Computed values

PET-OMat-S (machine-learned potential) predicts that GdYPt2Sb2 (R3m) (remark: without LO-TO splitting) has a maximum zone-center phonon frequency (no LO-TO splitting) of 181 cm^-1.

PBE gives a 2D sheet of Se2Te2TiZr (+3% in-plane biaxial strain) (remark: without LO-TO splitting) a maximum zone-center phonon frequency (no LO-TO splitting) of 253 cm^-1.

PET-OMat-S (machine-learned potential) gives the chromium zirconium vanadium carbide Cr4ZrVC4 (C2/m) (remark: without LO-TO splitting) a maximum zone-center phonon frequency (no LO-TO splitting) of 698 cm^-1.

PBEsol gives intermetallic RhNiAl2 (P4/mmm) (remark: without LO-TO splitting) a maximum zone-center phonon frequency (no LO-TO splitting) of 402 cm^-1.

PBE predicts that ordered In0.25Al0.75As (P-43m) (+1.5% uniaxial strain parallel to [001]) (remark: without LO-TO splitting) has a maximum zone-center phonon frequency (no LO-TO splitting) of 352 cm^-1.

r²SCAN predicts that diamond (carbon) (-2% equibiaxial strain in (001)) (remark: without LO-TO splitting) has a maximum zone-center phonon frequency (no LO-TO splitting) of 1374 cm^-1. Measurements on unstrained C (diamond, Fd-3m) find a highest zone-centre phonon of 1332.3 cm⁻¹ (triply degenerate, only first-order mode, Raman).

PBE gives wurtzite indium mononitride (P63mc) (-1% equibiaxial strain in (10-10)) (remark: without LO-TO splitting) a maximum zone-center phonon frequency (no LO-TO splitting) of 547 cm^-1. Experiment gives InN (F-43m) a highest zone-centre phonon of 457 cm⁻¹ (film, Raman scattering).

MACE-MPA-0 (machine-learned potential) predicts that chalcopyrite cadmium germanium diarsenide (remark: without LO-TO splitting) has a maximum zone-center phonon frequency (no LO-TO splitting) of 232 cm^-1. In experiments on CdGeAs2 (I-42d), the highest zone-centre phonon is 274 cm⁻¹ (at room temperature, by Raman scattering, on a slice of an ingot).

MACE-MPA-0 (machine-learned potential) gives Ir4Mn3Al (Im-3m) (remark: without LO-TO splitting) a maximum zone-center phonon frequency (no LO-TO splitting) of 303 cm^-1.

PBEsol gives ordered CdSe0.5Te0.5 (R3m) (remark: without LO-TO splitting) a maximum zone-center phonon frequency (no LO-TO splitting) of 176 cm^-1.

SevenNet-l3i5 (machine-learned potential) predicts that CdZn3S2Se2 (P3m1) (remark: without LO-TO splitting) has a maximum zone-center phonon frequency (no LO-TO splitting) of 297 cm^-1.

PET-OMat-S (machine-learned potential) gives GaAl2Sb2As (P3m1) (remark: without LO-TO splitting) a maximum zone-center phonon frequency (no LO-TO splitting) of 343 cm^-1.